Calculated properties

Compound & Space group & Case & Functional & Result & experiment \\
\hline
monoclinic Pt₂Cu₃Al₄ & P2/m & - & DFT-LDA & DOS near E_F (about ±0.4 eV) 0.354 states/eV per atom & - \\
tetragonal Sc₆InGa & P4/mmm & - & hybrid DFT (HSE06) & DOS near E_F (about ±0.4 eV) 1.157 states/eV per atom & - \\
tetragonal Mn₂CoAl₃ & P4/mmm & - & DFT (r2SCAN) & DOS near E_F (about ±0.4 eV) 0.433 states/eV per atom; spin polarization near E_F -30.30 %; max. atomic spin moment m_s 2.894 Bohr magnetons & - \\
Ca2RuZn3 & R-3m & Zr substituting for Ca, 1 in 8 & BEEF-vdW & DOS near E_F (about ±0.4 eV) 0.575 states/eV per atom & - \\
tetragonal U₃Si & - & - & DFT (PBEsol) & DOS near E_F (about ±0.4 eV) 2.156 states/eV per atom & - \\
LaFeO3 & Imma & - & DFT (r2SCAN) & DOS near E_F (about ±0.4 eV) 0.187 states/eV per atom; spin polarization near E_F -31.69 %; max. atomic spin moment m_s 4.031 Bohr magnetons & LaFeO3 (Pnma): ordered moment = 4.65 μB (for Fe, 43 K, neutron powder diffraction) \\
gamma-brass Ag₉In₄ & - & - & SOGGA & DOS near E_F (about ±0.4 eV) 0.209 states/eV per atom & - \\
Hf4Zr3TiO4 & Cm & - & vdW-DF3-opt2 & DOS near E_F (about ±0.4 eV) 0.338 states/eV per atom & - \\
SrMo6S8 & R-3 & - & DFT (r2SCAN) & DOS near E_F (about ±0.4 eV) 0.498 states/eV per atom & - \\
orthorhombic Hf₃InN & Cmcm & - & DFT (PBEsol) & DOS near E_F (about ±0.4 eV) 0.501 states/eV per atom & - \\
trigonal Ta₂Mo₂S₅Se₃ & P3m1 & - & HISS & DOS near E_F (about ±0.4 eV) 0.293 states/eV per atom & - \\
hexagonal TaWV₂S₈ & P-6m2 & - & DFT-LDA & DOS near E_F (about ±0.4 eV) 0.514 states/eV per atom; spin polarization near E_F -5.37 %; max. atomic spin moment m_s 0.533 Bohr magnetons & - \\